DFT results

- Rb2TiSi6O15 [Cc]: r2SCAN meta-GGA shear modulus 40.2 GPa, Young's modulus 91.0 GPa, Poisson ratio 0.13, density 3.04 g/cm³, hydrostatic bulk modulus 40.0 GPa, universal anisotropy index 0.41
- LiAg3Ru2O6 (lithium silver ruthenium oxide) [C2/m]: HSE06 hybrid DFT theoretical band gap 1.19 eV; vs experiment: band gap 0.1 eV (powder, optical conductivity)
- NiAl2Si (nickel aluminum silicide) [P-3m1]: r2SCAN meta-GGA absorption of a small sphere in water (400 to 700 nm) 15 μm²/μm³, absorption of a small sphere in water (700 to 1350 nm) 5.8 μm²/μm³
- BaCr2O4 (barium chromium oxide) [Pmmn]: HSE06 hybrid DFT sizes of the largest moments within atomic spheres (Cr) 2.45 μB
- La5YSe6 (lanthanum yttrium selenide) [C2/m]: r2SCAN+rVV10 elastic constant (C11) 122 GPa, elastic constant (C12) 43.7 GPa, elastic constant (C13) 66.0 GPa, elastic constant (C22) 123 GPa, elastic constant (C23) 66.1 GPa, elastic constant (C33) 99.2 GPa
- EuCuIn4 intermetallic [Cmcm]: r2SCAN meta-GGA shear modulus 28.8 GPa, Young's modulus 73.6 GPa, Poisson ratio 0.28, density 7.96 g/cm³, hydrostatic bulk modulus 54.9 GPa, universal anisotropy index 0.33
- MgNiCo3O8 (magnesium nickel cobalt oxide) [R-3m]: r2SCAN+U shifted to the HSE06 gap theoretical onset above band gap 0.05 eV, onset of direct absorption at 10 per μm 2.13 eV, direct absorption at 589 nm 4.5 per μm, efficiency of an ideal solar cell 0.5 μm thick by direct absorption 20.1 %
- Sc2RhPd intermetallic [Fm-3m]: r2SCAN meta-GGA elastic constant (C11) 166 GPa, elastic constant (C12) 119 GPa, elastic constant (C44) 50.4 GPa